Formula & Space group & Case & Method & Remark & Result & experiment \\
\hline
BaSrAg2Bi2 & Pnnm & start: HSE06 & G₀W₀@HSE06 with spin-orbit coupling & - & energy margin of the topological classification (G0W0) 0.38 eV; E_inv (G0W0, negative for inverted bands) -0.64 eV; persistent inversion energy in the single-shot GW approximation -0.38 eV & - \\
Cr₂VCAs & Cmcm & - & r2SCAN & - & magnetization M 0.00 μ_B/atom & - \\
Ni₄HfAs₄ & Pm & - & r2SCAN+rVV10 & - & volume per atom 14.4 A^3/atom & - \\
VIn₂Cd₄Li₅S₁₂ & P4̄ & - & r2SCAN & - & calculated minimum direct band gap 0.94 eV & - \\
NaSbN₂ & I4̄2d & - & r2SCAN & - & incompressibility 71 GPa & - \\
CaB₂H₈ & C2 & - & HSE06 & - & calculated minimum direct band gap 5.14 eV & - \\
Ti₃MgO₄ & P3̄1m & - & r2SCAN+U & - & maximum local magnetic moment 0.83 μ_B; μ0M 0.00 T & - \\
MoCoSe₄ & P3m1 & - & r2SCAN+rVV10 & - & volume per atom 19.5 A^3/atom & - \\
AlPt₃O₂ & R3̄m & - & r2SCAN & - & volume per atom 12.2 A^3/atom & - \\
MoS₄ & Pm & - & r2SCAN+rVV10 & - & E_form -0.57 eV/atom & - \\
MgZr2CN2 & R3m & - & HSE06 & - & calculated minimum direct band gap 2.00 eV & - \\
NaIO3 & R3c & - & r2SCAN & - & E_form -0.92 eV/atom & NaIO3 (Pnma): formation enthalpy -481.8 kJ/mol (298.15 K, National Bureau of Standards evaluation of thermochemical measurements) \\
Co3GaGe2 & P6/mmm & - & r2SCAN & - & D_calc 7.90 g/cm^3; energy relative to competing phases 10 meV/atom; cohesive energy of the solid 4.25 eV/atom; total density of states (TDOS) at EF 0.34 per eV per atom & - \\
Pt3RhO5 & P42/m & - & r2SCAN & - & volume per atom 12.5 A^3/atom & - \\
Co2Pd6B & Fm-3m & - & r2SCAN & - & magnetization M 0.00 μ_B/atom & - \\
TiLi₈P₄ & P4₂mc & - & an optimally tuned hybrid (PBE-based) & - & calculated lowest direct band gap minus fundamental band gap from the optimally tuned hybrid 0.00 eV; tuned percentage of short-range HF exchange 19.7 %; spatial spread of the Wannier orbital on which the hybrid functional is tuned 3.16 Å² & - \\
VAg₂CaO₄ & P1̄ & - & r2SCAN+U & - & E_form -2.03 eV/atom & - \\
Sb₅B₂₄O₂N₂₂Br₆F & P1 & (001) slab & r2SCAN+rVV10 & - & surface energy 0.11 J m⁻² & - \\
Li6BeI8 & Fm-3m & - & r2SCAN & - & magnetization M 0.00 μ_B/atom & - \\
Zn₂Re₆Zr₃Hf & P3m1 & - & r2SCAN & - & modulus of elasticity in shear 69 GPa; E 186 GPa & - \\
MoO2 & Fm-3m & - & r2SCAN+U & - & E_form -2.08 eV/atom & MoO2 (P21/c): formation enthalpy -588.9 kJ/mol (298 K) \\
Nb₁₁O₅₀As₉ & P4̄ & (120) slab & r2SCAN & - & surface energy 1.17 J m⁻² & - \\
IrAlO₃ & Pc & - & r2SCAN & the magnetic order is undecided & magnetization M 0.02 μ_B/atom & - \\
TaCr2AlC2 & P63/mmc & - & r2SCAN & - & magnetization M 0.65 μ_B/atom & - \\
YMgFe2 & Pmma & - & r2SCAN & - & magnetization M 0.00 μ_B/atom & - \\
ScCr2Si2 & I4/mmm & double counting: fixed, bands: pbesol, kelvin: 600 & PBEsol+DMFT at 600 K with a fixed double counting, paramagnetic & - & charge gap of the paramagnetic DMFT solution 0.0 eV; DMFT quasiparticle mass enhancement m*/mb 2.91; γ per formula unit (DMFT) 55.4 mJ/(mol K²); DMFT local moment m_loc on long timescales 1.59 μ_B; DMFT local moment μ_loc (instantaneous) 2.53 μ_B & - \\
PdNi₂ & P3̄m1 & - & r2SCAN+rVV10 & - & maximum local magnetic moment 0.91 μ_B; μ0M 0.61 T; Fermi-level spin polarization magnitude 77 %; energy of the lowest non-ferromagnetic order relative to the ferromagnetic state 18.4 meV per magnetic atom & - \\
V₃AlLi₂S₈ & C2/m & - & r2SCAN & - & E_form -1.20 eV/atom & - \\
CuNiV₂ & I4/mmm & - & r2SCAN & - & volume per atom 12.1 A^3/atom & - \\
In₃LuO₆ & P2₁/c & without spin polarization & r2SCAN & - & E_form -2.29 eV/atom & - \\
Al2GeO5 & Pmmn & - & HSE06 & - & elastic modulus E at the HSE06 level 269 GPa; G_HSE06 110 GPa; bulk modulus K at the HSE06 level 162 GPa; E/ρ 61.0 GPa cm³/g & - \\
YAs & F4̄3m & (110) slab & r2SCAN & - & ionization energy 4.35 eV & - \\